- silicon carbide (SiC) in No. 156, under biaxial strain of +1.5% in the (10$\bar{1}$0) plane: EDIP (force field) volume per atom 11 Å³/atom; vs measured: unstrained SiC (R3m): volume 10.36 Å³/atom (diffraction)
- CaCeZr$_2$O$_7$ (calcium cerium zirconium oxide) in No. 74, under biaxial strain of +3% in the (100) plane: PBE volume per atom 14 Å³/atom
- HZO (HfZrO$_4$) in No. 7: PBEsol volume per atom 11 Å³/atom
- LiC in Immm: SCAN volume per atom 12 Å³/atom; vs measured: volume 11.99 Å³/atom (diffraction)
- TaSbO$_5$ in No. 107: PET-OMAD-S (machine-learned potential) volume per atom 18 Å³/atom
- GaAl2PAs2 in I-4m2, at 2 GPa: PBEsol volume per atom 21 Å³/atom
- Te in Pbam, at 4 GPa: r²SCAN volume per atom 30 Å³/atom; vs measured: Te (P3121) at ambient pressure: volume 33.99 Å³/atom (diffraction)
- Bi$_3$SbTe$_6$ in No. 160, under biaxial strain of -3% in the (0001) plane: PBE+D3(BJ) volume per atom 32 Å³/atom
- tungsten triselenide (WSe$_3$) in No. 130, under biaxial strain of -1.5% in the (001) plane: PBE+D3(BJ) volume per atom 28 Å³/atom
- Ga$_4$PN$_3$ in No. 215: PBEsol volume per atom 14 Å³/atom
- Pb$_2$TiNbO$_6$ (lead titanium niobium oxide) in No. 123: PBE volume per atom 13 Å³/atom
- YZnPO in No. 166, under biaxial strain of +1.6% in the (10$\bar{1}$0) plane: PET-OMAD-S (machine-learned potential) volume per atom 16 Å³/atom
- NaAuRe2O8 in I-4, at 6 GPa: PET-OMAD-S (machine-learned potential) volume per atom 12 Å³/atom
- Ta$_2$NbN$_3$ (tantalum niobium nitride) in No. 38: r2SCAN+rVV10+SOC volume per atom 11 Å³/atom
- Pt$_2$SiGe in No. 26, under biaxial strain of +0.5% in the (001) plane: PET-OMat-S (machine-learned potential) volume per atom 16 Å³/atom
- antiperovskite La3AlN in Pm-3m, at 1 GPa: PBE volume per atom 26 Å³/atom
- Sr5Fe2WO10 in I4/mmm: PBE+U volume per atom 15 Å³/atom
- In$_2$PAs in No. 115: RPBE volume per atom 29 Å³/atom
- Y$_2$SiGeO$_7$ in No. 8, uniaxially strained by -2% along [010]: MACE-MPA-0 (machine-learned potential) volume per atom 14 Å³/atom
- Ga$_2$AlAs$_2$Sb in No. 156: r²SCAN volume per atom 25 Å³/atom
- Cs2LiSbI6 in Fm-3m, at 1.5 GPa: WC volume per atom 38 Å³/atom
- intermetallic ZrZn$_2$In in No. 123: PBEsol volume per atom 18 Å³/atom
- GeSi$_3$ in No. 10, under biaxial strain of -1.6% in the (100) plane: GFN1-xTB (tight binding) volume per atom 22 Å³/atom
- YMn3Nb3Ge6 in No. 183, -0.8% biaxial strain in the (0001) plane: MACE-MPA-0 (machine-learned potential) volume per atom 17 Å³/atom
- CoNi3Al4 in R-3m, +3% biaxial strain in the (0001) plane: CHGNet 0.3.0 (machine-learned potential) volume per atom 12 Å³/atom
- Mg$_3$ZnS$_2$Se$_2$ in No. 139, uniaxially strained by +1.5% along [100]: MACE-MPA-0 (machine-learned potential) volume per atom 19 Å³/atom
- Sn$_2$OF$_2$ in No. 12: LDA (remark: doubtful: the cell may not be fully relaxed) volume per atom 17 Å³/atom; vs measured: volume 18.87 Å³/atom (diffraction)
- BaCaTi$_2$O$_6$ (barium calcium titanium oxide) in No. 6, external pressure of 12 GPa: PBEsol volume per atom 11 Å³/atom
- YTiAl$_2$O$_6$ (yttrium titanium aluminum oxide) in No. 121: PBE volume per atom 10 Å³/atom
- Ag5InSnSb in Pmm2, +3% biaxial strain in the (001) plane: PBEsol volume per atom 20 Å³/atom
- fluorite-type Al$_2$Cu in No. 225, under biaxial strain of +0.5% in the (111) plane: PET-MAD-S 1.6 (machine-learned potential) volume per atom 16 Å³/atom; vs measured: unstrained Al2Cu (I4/mcm): volume 14.96 Å³/atom (diffraction)
- ThCr2Si2-type LaPd$_2$As$_2$, under biaxial strain of -2% in the (001) plane: LDA volume per atom 18 Å³/atom